At the MACE-MPA-0 (machine-learned potential) level, Ba2HfPbO6 in #123 shows a second-order elastic constant C44 of 64.52 GPa, a Poisson's ratio (Hill) of 0.264, a longitudinal acoustic velocity (polycrystalline average) of 5.248 km s⁻¹, a polycrystalline shear wave velocity of 2.972 km s⁻¹ and a Debye characteristic temperature from elastic data of 393.9 K.
According to r²SCAN, OsO3 in #221 has a second-order elastic constant C44 of 69.88 GPa, a Poisson's ratio (Hill) of 0.286, a longitudinal acoustic velocity (polycrystalline average) of 7.421 km s⁻¹, a polycrystalline shear wave velocity of 4.063 km s⁻¹ and a Debye characteristic temperature from elastic data of 571.4 K.
At the PET-OMAD-S (machine-learned potential) level, CaCd2AsBi in #156 shows a second-order elastic constant C44 of 13.69 GPa.
According to PBEsol, TiN has a second-order elastic constant C44 of 170.9 GPa, a Poisson's ratio (Hill) of 0.227, a longitudinal acoustic velocity (polycrystalline average) of 10.15 km s⁻¹, a polycrystalline shear wave velocity of 6.032 km s⁻¹ and a Debye characteristic temperature from elastic data of 945.5 K. As measured, it has a C44 of 163 GPa (cubic), a Poisson's ratio of 0.25, a longitudinal speed of sound of 9.4 km/s (Brillouin scattering), a transverse speed of sound of 5.72 km/s (Brillouin scattering) and a Debye temperature of 636 K (B1, calorimetric, computed per mole of metal atoms, not per mole of all atoms, low-temperature specific heat).
According to EAM (force field), Fe2Co3Ag3 in #99 has a second-order elastic constant C44 of 80.76 GPa, a Poisson's ratio (Hill) of 0.341, a longitudinal acoustic velocity (polycrystalline average) of 4.691 km s⁻¹, a polycrystalline shear wave velocity of 2.302 km s⁻¹ and a Debye characteristic temperature from elastic data of 321.5 K.
At the PBE level, In6P2NAs3 in P31m (remark: doubtful) shows a second-order elastic constant C44 of 23.18 GPa, a Poisson's ratio (Hill) of 0.305, a H_V (empirical estimate) of 3.980 GPa, a longitudinal acoustic velocity (polycrystalline average) of 4.207 km s⁻¹, a polycrystalline shear wave velocity of 2.230 km s⁻¹ and a Debye characteristic temperature from elastic data of 251.0 K.
At the PBEsol level, fcc Co shows a second-order elastic constant C44 of 169.2 GPa, a max. atomic spin moment m_s of 1.669 μ_B, a polycrystalline shear wave velocity of 3.592 km s⁻¹ and a Debye characteristic temperature from elastic data of 544.9 K. Measurements on it find a C44 of 92 GPa (298 K) and a Debye temperature of 410 K (cubic). Measurements on Co (cubic close-packed (fcc), nanocrystalline, Fm-3m) find an ordered moment of 1.8 μB (film, 21.6 nm, for Co, 300 K, SQUID magnetometry). Measurements on Co (fcc + hcp) find a transverse speed of sound of 2.98 km/s (polycrystal, cast, mixed 33% fcc and 67% hcp).
According to SevenNet-l3i5 (machine-learned potential), Li16Sb2N8O in #148 has a second-order elastic constant C44 of 70.56 GPa, a Poisson's ratio (Hill) of 0.211, a longitudinal acoustic velocity (polycrystalline average) of 7.393 km s⁻¹, a polycrystalline shear wave velocity of 4.472 km s⁻¹ and a Debye characteristic temperature from elastic data of 683.6 K.
At the PET-OMat-S (machine-learned potential) level, Ge3C in #156 shows a second-order elastic constant C44 of 43.78 GPa, a Poisson's ratio (Hill) of 0.281, a H_V (empirical estimate) of 6.322 GPa, a longitudinal acoustic velocity (polycrystalline average) of 5.029 km s⁻¹, a polycrystalline shear wave velocity of 2.777 km s⁻¹ and a Debye characteristic temperature from elastic data of 354.3 K.
At the SevenNet-l3i5 (machine-learned potential) level, In2GaAlS6 in P-6m2 shows a second-order elastic constant C44 of 34.43 GPa, a Poisson's ratio (Hill) of 0.350, a longitudinal acoustic velocity (polycrystalline average) of 5.212 km s⁻¹, a polycrystalline shear wave velocity of 2.502 km s⁻¹ and a Debye characteristic temperature from elastic data of 301.1 K.
According to PET-OMAD-S (machine-learned potential), Ca6Bi3Br2Cl in P31m has a second-order elastic constant C44 of 2.93 GPa, a Poisson's ratio (Hill) of 0.382, a longitudinal acoustic velocity (polycrystalline average) of 2.914 km s⁻¹, a polycrystalline shear wave velocity of 1.276 km s⁻¹ and a Debye characteristic temperature from elastic data of 130.7 K.
According to PBE, HfMoN2 in #164 has a second-order elastic constant C44 of 218.8 GPa, a Poisson's ratio (Hill) of 0.227, a longitudinal acoustic velocity (polycrystalline average) of 6.875 km s⁻¹, a polycrystalline shear wave velocity of 4.085 km s⁻¹ and a Debye characteristic temperature from elastic data of 604.9 K.
According to PET-OMAD-S (machine-learned potential), GaAl2NAs2 in P3m1 has a second-order elastic constant C44 of 34.85 GPa.
At the PET-MAD-S 1.6 (machine-learned potential) level, B2NP in #160 shows a second-order elastic constant C44 of 176.6 GPa, a Poisson's ratio (Hill) of 0.209, a H_V (empirical estimate) of 24.46 GPa, a longitudinal acoustic velocity (polycrystalline average) of 11.86 km s⁻¹, a polycrystalline shear wave velocity of 7.194 km s⁻¹ and a Debye characteristic temperature from elastic data of 1145 K.
According to SevenNet-l3i5 (machine-learned potential), Pb3SnTi2O9 in P-3m1 has a second-order elastic constant C44 of 71.23 GPa, a Poisson's ratio (Hill) of 0.247, a longitudinal acoustic velocity (polycrystalline average) of 5.162 km s⁻¹, a polycrystalline shear wave velocity of 2.993 km s⁻¹ and a Debye characteristic temperature from elastic data of 418.7 K.
At the SevenNet-0 (machine-learned potential) level, Na2TaNbO6 in #146 shows a second-order elastic constant C44 of 40.46 GPa, a Poisson's ratio (Hill) of 0.299, a longitudinal acoustic velocity (polycrystalline average) of 5.677 km s⁻¹, a polycrystalline shear wave velocity of 3.038 km s⁻¹ and a Debye characteristic temperature from elastic data of 436.5 K.